Calculated properties

At the DFT-PBEsol level, Ta2LiN3 (P3_112) shows a weighted surface energy of the Wulff shape of 1.39 J m⁻², a fractional area of the dominant set of symmetry-equivalent faces on the Wulff polyhedron of 100 %, a flatness of the minimum-surface-energy crystal shape of 1.01, an elongation ratio of the Wulff shape of 1, a sphericity Ψ of the equilibrium particle shape of 0.81 and a 5 nm particle formation energy of -1.154 eV atom⁻¹.

According to DFT-HSE06, post-perovskite Fe2O3 has a volume of 9.5 A^3/atom. In experiments on Fe2O3 (R-3c), the volume is 10.06 Å³/atom (diffraction).